rSCAN predicts that 2H-SiC (space group P63mc) (+1.5% biaxial strain in the (0001) plane, other dimensions held) (remark: without LO-TO splitting) has a highest zone-center phonon of 831 cm⁻¹. When unstrained SiC (3-layer polytype, F-43m) is measured, the highest zone-centre phonon is 795 cm⁻¹ (Raman). Stillinger-Weber (force field) gives CdHgSSe (space group P3m1, trigonal) (remark: without LO-TO splitting) a highest zone-center phonon of 357 cm⁻¹. DFT-PBEsol predicts that BiOBr (space group Pnma) (+0.75% biaxial strain in the (001) plane) (remark: without LO-TO splitting) has a highest zone-center phonon of 476 cm⁻¹. DFT-PBE gives SnSi3Ge4 (space group Pmm2, orthorhombic) (under biaxial strain of +2% in the (001) plane) (remark: without LO-TO splitting) a highest zone-center phonon of 378 cm⁻¹. DFT-r2SCAN predicts that Pb3GeTeSe3 (space group Cm, monoclinic) (remark: without LO-TO splitting) has a highest zone-center phonon of 187 cm⁻¹. PET-OMat-S (machine-learned potential) gives low quartz (silicon(IV) oxide) (remark: without LO-TO splitting) a highest zone-center phonon of 1134 cm⁻¹. Experimentally, SiO2 (P3121) has a highest zone-centre phonon of 1157 cm⁻¹ (1.5 K, infrared reflectivity fit). DFT-PBE gives NaCl-type strontium monotelluride (remark: without LO-TO splitting) a highest zone-center phonon of 111 cm⁻¹. SevenNet-l3i5 (machine-learned potential) gives aluminium orthovanadate (space group P6_3mc, hexagonal) (remark: without LO-TO splitting) a highest zone-center phonon of 1022 cm⁻¹. DFT-PBE predicts that L12 TaIr3 (space group Pm-3m, cubic) (remark: without LO-TO splitting) has a highest zone-center phonon of 170 cm⁻¹. DFT (LDA) predicts that germanium-I (remark: without LO-TO splitting) has a highest zone-center phonon of 290 cm⁻¹. Experimentally, it has a highest zone-centre phonon of 300.7 cm⁻¹ (diamond, single crystal, 298 K, Raman scattering). DFT-PBE predicts that α-CsPbI3 (space group Pm-3m) (remark: without LO-TO splitting) has a highest zone-center phonon of 59 cm⁻¹. DFT-PBEsol gives ScAl2GaO6 (space group R3, rhombohedral) (remark: without LO-TO splitting) a highest zone-center phonon of 692 cm⁻¹. GFN1-xTB (tight binding) predicts that carbon (space group R-3m, rhombohedral) (under biaxial strain of -1% in the (0001) plane) (remark: without LO-TO splitting) has a highest zone-center phonon of 1565 cm⁻¹. Experimentally, unstrained C (diamond, Fd-3m) has a highest zone-centre phonon of 1332 cm⁻¹ (single crystal, Raman). PET-MAD-S 1.6 (machine-learned potential) gives tungsten(VI) sulfide (space group P4/nmm, tetragonal) (remark: without LO-TO splitting) a highest zone-center phonon of 539 cm⁻¹. PET-OMat-S (machine-learned potential) gives HfVSi2 (space group Cmmm, orthorhombic) (remark: without LO-TO splitting) a highest zone-center phonon of 373 cm⁻¹. spline MEAM (force field) gives hexagonal diamond elemental silicon (+1% biaxial strain in (10-10), no Poisson relaxation) (remark: without LO-TO splitting) a highest zone-center phonon of 481 cm⁻¹. Experiment gives unstrained Si (4-layer polytype, P63/mmc) a highest zone-centre phonon of 516 cm⁻¹ (powder, Raman at room temperature). PET-OMAD-S (machine-learned potential) gives Mg2CuPAs (space group P3m1, trigonal) (remark: without LO-TO splitting) a highest zone-center phonon of 368 cm⁻¹. DFT-PBE predicts that dinickel silicide (space group Fm-3m, cubic) (remark: without LO-TO splitting) has a highest zone-center phonon of 385 cm⁻¹. PET-MAD-S 1.6 (machine-learned potential) gives Pb3CdS4 (space group R-3m, rhombohedral) (remark: without LO-TO splitting) a highest zone-center phonon of 248 cm⁻¹. MACE-MPA-0 (machine-learned potential) gives Mn6IrNi (space group P-6m2) (remark: without LO-TO splitting) a highest zone-center phonon of 229 cm⁻¹. PET-MAD-S 1.6 (machine-learned potential) predicts that KYPt2Bi2 (space group Pmm2) (remark: without LO-TO splitting) has a highest zone-center phonon of 207 cm⁻¹. PET-MAD-S 1.6 (machine-learned potential) gives Mg6As3P (space group R-3m) (remark: without LO-TO splitting) a highest zone-center phonon of 374 cm⁻¹. DFT-PBEsol gives rock-salt rubidium fluoride (remark: without LO-TO splitting) a highest zone-center phonon of 147 cm⁻¹. Experiment gives RbF (Fm-3m) a highest zone-centre phonon of 156 cm⁻¹ (far-infrared reflection). PET-MAD-S 1.6 (machine-learned potential) gives Na6ZnCd2 (space group C2/m, monoclinic) (remark: without LO-TO splitting) a highest zone-center phonon of 195 cm⁻¹. PET-OMat-S (machine-learned potential) gives Re3MoO12 (space group P4/mmm, tetragonal) (remark: without LO-TO splitting) a highest zone-center phonon of 1040 cm⁻¹. revPBE predicts that PbAl2Te4 (space group I422, tetragonal) (remark: without LO-TO splitting) has a highest zone-center phonon of 330 cm⁻¹. DFT-PBE predicts that InGaAlAs3 (space group P3m1, trigonal) (remark: without LO-TO splitting) has a highest zone-center phonon of 348 cm⁻¹. DFT-PBE gives gallium monophosphide (space group P6_3mc, hexagonal) (at p = 10 GPa) (remark: without LO-TO splitting) a highest zone-center phonon of 405 cm⁻¹. Experimentally, GaP (F-43m) at ambient pressure has a highest zone-centre phonon of 364.2 cm⁻¹ (far-infrared ellipsometry). AM05 predicts that NaCu2Br3 (space group Cmcm, orthorhombic) (remark: without LO-TO splitting) has a highest zone-center phonon of 217 cm⁻¹. DFT-PBEsol gives FePI (space group Pmn2_1, orthorhombic) ([010] axis strained uniaxially by -2%) (remark: without LO-TO splitting) a highest zone-center phonon of 397 cm⁻¹. PBE+D3(BJ) predicts that LiCuBr2 (space group P-4m2, tetragonal) (under biaxial strain of -0.75% in the (001) plane) (remark: without LO-TO splitting) has a highest zone-center phonon of 344 cm⁻¹. DFT-PBE gives Rb2Cs2PBr (space group R-3m) (remark: without LO-TO splitting) a highest zone-center phonon of 167 cm⁻¹.